Calculated properties

Task: estimate the CHGNet 0.3.0 (machine-learned potential) result for β-CsCl.
Answer: cell volume per atom 45.1 Å^3/atom
As measured, CsCl (Fm-3m) has a volume of 43.24 Å³/atom (diffraction).

Q: What does BLYP give for the (11-20) surface plane of trigonal LiNiOS (#156) (thickness t = 6.0 Å)?
A: The vacuum work function is 4.82 eV.

Task: estimate the r2SCAN+D3(BJ) result for a two-dimensional structure of trigonal NiGa2S4 (#164) (2-layer-thick film) (remark: not the ground state).
Answer: electron affinity χ 3.73 eV

Q: What does PBE+D3(BJ) give for a two-dimensional structure of monoclinic AlB3N2P2 (#8) (layer count 1)?
A: The E_vac − E_VBM is 5.32 eV.